Task: estimate the rSCAN result for TaZr4Ti3Si8 in Pm.
Answer: mean density of states in a window of roughly ±0.4 eV centred on E_F 0.353 states/eV per atom

Task: estimate the HSE06 result for a 2D sheet of GeSSe (in-plane ε_xx = ε_yy = +4%).
Answer: theoretical E_gap 1.0 eV

Task: estimate the MS2 result for Sb (antimony) in P6_3/mmc (remark: doubtful: it includes the strain energy of another functional's geometry).
Answer: ΔE relative to R-3m 124.8 meV/atom

Task: estimate the PBEsol result for ordered Cd0.25Hg0.75Se in P-43m (biaxial ε_∥ = -0.5%, (001) plane) (remark: without LO-TO splitting).
Answer: maximum zone-center phonon frequency (no LO-TO splitting) 179 cm⁻¹

Q: What does HSE06@PBE give for MgGeO2 in P4/nmm?
A: The theoretical smallest valence-to-conduction band gap at the same k-point is 3.162 eV.

Task: estimate the MS2 result for ScPb2NbO6 in Amm2 ((001) in-plane biaxial strain of -1.5%, no out-of-plane cell relaxation).
Answer: directional harmonic mean hole mass ⟨1/m_h*⟩⁻¹ 0.537 m₀, energy relative to the unstrained structure 6.712 meV/atom and mean in-plane stress (negative in compression) -4.908 GPa

Task: estimate the PBEsol result for In2AlAs2Sb in Imm2.
Answer: heat of formation -0.2 eV per atom

Task: estimate the LDA result for Ba2TiSnO6 in Fm-3m (at 3 GPa).
Answer: cell volume per atom 13 A^3/atom

Task: estimate the PBEsol result for ordered Sn0.5Ge0.25Si0.25O2 in Cmm2.
Answer: m_e* 0.23 m₀

Task: estimate the HSE06@PBE result for CaPbAl4S8 in P422.
Answer: theoretical E_gap 4.1 eV

Task: estimate the SevenNet-l3i5 (machine-learned potential) result for ordered Zr0.5Ti0.5Si in Pmc2_1 (biaxial ε_∥ = -2.4%, (001) plane).
Answer: energy relative to the unstrained structure 13.97 meV/atom and mean in-plane stress (negative in compression) -5.743 GPa

Task: estimate the LDA result for CuSnO2 in P4mm (biaxial ε_∥ = -1.2%, (001) plane).
Answer: average Fermi velocity 3.786 10⁵ m/s

Task: estimate the PBE result for ordered TlIn0.5Ga0.5Se2 in I-42m (+3% [001] uniaxial strain).
Answer: cell parameter a 8.193 Å, lattice constant c 6.966 Å, mass density 6.457 g cm⁻³, avg. NN distance r_NN 2.751 Å, shortest bond length from Se to its first coordination sphere 2.484 Å and longest center-to-vertex distance in the Se coordination polyhedron 2.663 Å

Q: What does PBEsol give for ZrTi3Si4 in Pm?
A: The heat of formation is -0.9 eV per atom.

Q: What does PBEsol give for Cd2Zn2S3Se in P3m1 (-3% biaxial strain in the (0001) plane)?
A: The strain along the (0001) plane normal is 2.312 %.

When NiSi (Pnma) at ambient pressure is measured, the volume is 12.10 Å³/atom (diffraction).
Q: What does r²SCAN give for NiSi (nickel monosilicide) in Pmmn (12 GPa)?
A: The cell volume per atom is 11 A^3/atom.